First-principles data

[PBEsol] Ba4O10Ti3 (Cmce), uniaxial strain ε = -0.75% along [010]: calculated band gap = 1.91 eV
[PBE] AlGa3O6 (R3), -1.5% biaxial strain parallel to (0001): lattice constant a = 4.926 Å, lattice constant c = 13.64 Å, density = 5.773 g/cm³, mean distance to the nearest neighbour = 1.911 Å, shortest distance from Ga to its first shell of neighbours = 1.929 Å, longest distance from Ga to its first shell of neighbours = 2.115 Å
[revPBE+D3(BJ)] AsO10PSb2 (C2), uniaxial strain ε = -2.25% along [001]: hole mass (harmonic mean over directions) = 2.651 m_e
[PBEsol+D3(BJ)] orthorhombic AsCu3S4: energy of formation = -0.28 eV per atom [expt.: formation enthalpy = -179 kJ/mol (enargite, 298.15 K)]
[SevenNet-l3i5 (machine-learned potential)] HfMoO8Ru2 (P2/m): bulk modulus = 197 GPa
[r2SCAN+D3(BJ)-ATM] GaSc2AlN4 (I4/mmm), at 6 GPa: calculated smallest direct gap = 1.196 eV
[vdW-DF-C09] CoCu2Ni (P4mm): net moment = 0.50 μB per atom
[revPBE+D3(BJ)] MgGeO3 (P4mm), at 0.5 GPa: calculated band gap = 1.49 eV [expt.: MgGeO3 (Pbca) at ambient pressure: optical gap = 5.68 eV (polycrystal, 295 K, diffuse reflectance)]
[rev-vdW-DF2] CrS2Se2Ta (P3m1): volume = 19.0 Å³ per atom
[PBE+D4] BrHg2N (R3m), at 8 GPa: volume = 21.4 Å³ per atom
[PBE] Co3Fe4Mn (Pm), uniaxial strain ε = -0.5% along [001]: net moment = 2.17 μB per atom
[PBE] BaSrTi2O6 (P4/mmm): volume = 12.6 Å³ per atom